Calculated properties

Calculations on trigonal zinc silicon nitride (ZnSiN₂) (P3m1, trigonal) (+1.6% strain along [11̄00], no Poisson relaxation) with PET-OMAD-S (machine-learned potential) (remark: without LO-TO splitting) yield an ω_max(Γ) of 993 cm-1.
Calculations on tetragonal MgPb (P4/mmm, tetragonal) (+3.6% (001) biaxial strain, out-of-plane dimension fixed) with SevenNet-0 (machine-learned potential) (remark: doubtful: it relaxed to a cell whose proportions differ from the given one's by over 8%) yield an elastic strain energy of 15.76 meV per atom and a mean in-plane normal stress in the tension-positive convention of 2.459 GPa.
Calculations on tetragonal ordered InP₀.₂As₀.₈ (I4̄m2, tetragonal) (uniaxial strain ∥ [110]: +3%) with DFT-r2SCAN yield a strain averaged over the two transverse directions of -1.014 %.
Calculations on Fe2Co3Mn3 (R-3m) with DFT-PBEsol yield a formation energy of 0.11 eV atom⁻¹.
With PET-MAD-S 1.6 (machine-learned potential), we obtain for orthorhombic ordered Ge₀.₈₇₅Si₀.₁₂₅ (Pmm2, orthorhombic) (biaxially strained by +3% in the (100) plane) an elastic strain energy of 16.51 meV per atom and a mean in-plane normal stress in the tension-positive convention of 3.809 GPa.
With DFT-PBE, we obtain for tetragonal LaFeAl₂O₆ (P4/mmm, tetragonal) an a of 3.742 angstrom, a c of 7.438 angstrom, a ρ of 5.497 g/cc and an average nearest-neighbor distance of 2.002 angstrom.
Calculations on orthorhombic ordered Ga₀.₅Al₀.₅N (Pmc2₁, orthorhombic) with DFT-r2SCAN yield a formation energy of -1.18 eV atom⁻¹.
Calculations on monoclinic Sn₆SSe₂Te₃ (C2/m, monoclinic) (biaxially strained by +1% in the (001) plane) with DFT-PBEsol yield a volume per atom of 28.3 Å³/atom.
With DFT-PBEsol, we obtain for orthorhombic ordered Ta₀.₂₅Nb₀.₇₅Sb (Pmm2, orthorhombic) a formation energy of -0.16 eV atom⁻¹.
With MACE-MPA-0+D3(BJ) (machine-learned potential), we obtain for rhombohedral In₃Ga₄As₃Sb₄ (R3m, rhombohedral) (uniaxial strain ∥ [0001]: +1.5%) an elastic strain energy of 1.677 meV per atom and an applied uniaxial stress (σ > 0 for tension) of 1.245 GPa.
With DFT-PBE, we obtain for fcc elemental silver an incompressibility of 89 GPa. As measured, Ag (Fm-3m) has a bulk modulus of 101 GPa.
With PET-OMat-S (machine-learned potential), we obtain for orthorhombic YInAlN₃ (Amm2, orthorhombic) a formation energy of -0.69 eV atom⁻¹.